Formula & Space group & Method & Mean atomic volume [Å³/atom] & experiment \\
\hline
PbAu$_{3}$O$_{6}$ & C2/m, no. 12 & r2SCAN & 15 & - \\
BaTiOF4 & Pbcm & r2SCAN & 14 & volume = 14.02 Å³/atom (diffraction) \\